| Compound | Symmetry | System | Theory | Remark | Result | experimental value |
|---|---|---|---|---|---|---|
| Ga₂AlP₂N | P3m1 | -1% biaxial strain in the (11-20) plane | PBE+D3(BJ) | - | E(ε) − E(0) 2.211 meV per atom; avg. in-plane stress (+ = tension) -2.058 GPa | - |
| SnSiO₄ | Cmmm | - | DFT (PBE) | - | E_form -1.93 eV/atom | - |
| NbWMo | P3m1 | -3% biaxial strain in the (0001) plane | DFT (PBEsol) | doubtful: the average over energy may be far from the value at the Fermi level itself, and can even change the other way | density of states N(E) averaged over approximately E_F ± 0.2 eV 0.481 states/eV per atom | - |
| NiAs-type CrSb | P63/mmc | - | DFT (PBE) | - | density of states N(E) averaged over approximately E_F ± 0.2 eV 0.560 states/eV per atom; avg. Fermi velocity v_F 4.642 10⁵ m/s; spin polarization near the Fermi level 24.63 %; largest single-site spin moment (m_max) 2.644 μB | ordered moment 2.7 μB (B8_1 (NiAs type), for Cr, given as 2S, below Neel point, neutron diffraction) |
| AgAuTe | Cmcm | - | DFT (PBEsol) | - | ρ 9.750 g/cm3; average nearest-neighbor distance 2.693 Å; unit cell dimension a 4.403 Å; cell length b 8.592 Å; cell length c 7.787 Å; mean Te-site bond distance (CN = 4) 2.704 Å | - |
| NbMoSe₂S₂ | P3m1 | P3m1 order with 20% unlike pairs | DFT-LDA | - | density of states N(E) averaged over approximately E_F ± 0.4 eV 0.395 states/eV per atom; relative energy vs. the P3m1 ordering with 40% heteroatomic pairs -6.891 meV per atom | - |
| Li | Im-3m | - | DFT (PBEsol) | - | ρ 0.567 g/cm3; average nearest-neighbor distance 2.978 Å; unit cell dimension a 3.439 Å; mean Li-site bond distance (CN = 8) 2.978 Å | density 0.53 g/cm³ (bcc, 293 K), a = 3.509 Å (bcc, 293 K) |
| Zn₂HgS₂Se | P3m1 | - | DFT (PBEsol) | doubtful | stiffness matrix element C44 16.83 GPa; Poisson's ratio (Voigt–Reuss–Hill average) 0.355; longitudinal acoustic velocity (polycrystalline average) 3.948 km/s; S-wave velocity of the polycrystalline material 1.872 km/s; θ_D from the mean sound velocity 223.2 K | - |
| NiCu | C2/m | +2.4% shear strain between [001] and [010] | MACE-MPA-0 (machine-learned potential) | - | E(ε) − E(0) 1.601 meV per atom; tangential stress 1.876 GPa | - |
| SnGe2SeTe2 | P3m1 | - | DFT (PBEsol) | - | V/N 26.2 A^3/atom | - |
| Fe₂AsBr | R3̄m | - | DFT (PBEsol) | doubtful | ρ 6.470 g/cm3; average nearest-neighbor distance 2.474 Å; unit cell dimension a 3.752 Å; mean As-site bond distance (CN = 6) 2.324 Å | - |
| magnesium orthogermanate | P3̄m1 | +0.5% biaxial strain in the (0001) plane | DFT (PBE) | without LO-TO splitting | highest-frequency Γ mode without LO–TO splitting 747 cm-1 | unstrained Mg2GeO4 (Fd-3m): highest zone-centre phonon 777 cm⁻¹ (powder, Raman) |
| La₂NiAl₈ | P4/mmm | +2.25% shear strain between [001] and [110] | SevenNet-0 (machine-learned potential) | - | E(ε) − E(0) 8.588 meV per atom; tangential stress 0.701 GPa | - |
| CdSn₂GeO₄ | Cm | at 1.5 GPa | rev-vdW-DF2 | - | electron effective mass m* 0.89 m0 | - |
| AlN | F-43m | +1.5% uniaxial strain along [111] | B3PW91 | - | calculated minimum vertical band gap 5.739 eV | AlN (F-43m): smallest direct gap 5.93 eV (film, spectroscopic ellipsometry) |
| zinc-blende gallium monoarsenide | - | +2% biaxial strain in the (110) plane, other dimensions held | GFN1-xTB (tight binding) | - | E(ε) − E(0) 7.677 meV per atom; avg. in-plane stress (+ = tension) 2.433 GPa | - |